Simulation summary

r2SCAN+SOC gives the (001) facet of Pd5Se2 (space group No. 15) (10.9 Å slab) an electron work function of 5.03 eV. In experiments on IrTe2 (P-3m1), the work function is 5.3 eV (single crystal, (001) face, 298 K, photoemission secondary-electron edge). DFT-PBEsol gives the (100) surface of triclinic IrTe2 (space group P-1) (9.1 Å film) an electron work function of 4.84 eV. DFT-r2SCAN gives the (010) facet of Ta5Mo3 (space group No. 12) (4.8 Å slab) an electron work function of 3.64 eV. rev-vdW-DF2 gives the (100) surface of MgAuZn2 (space group I-4m2) (10.1 Å film) an electron work function of 4.33 eV. DFT-HSE06 gives the (010) surface of Sc6BiSe3 (space group P21/m) (5.8 Å film) an electron work function of 3.30 eV. DFT-r2SCAN gives the (100) surface of TiPt5 (space group Cmmm) (3.9 Å film) an electron work function of 5.37 eV. r2SCAN+SOC gives the (10-10) surface of BaCu2Al (space group P63/mmc) (11.1 Å film) an electron work function of 2.76 eV. DFT-r2SCAN predicts that the (100) surface of ScRhPtSn (space group I-4m2) (4.2 Å film) has an electron work function of 3.61 eV.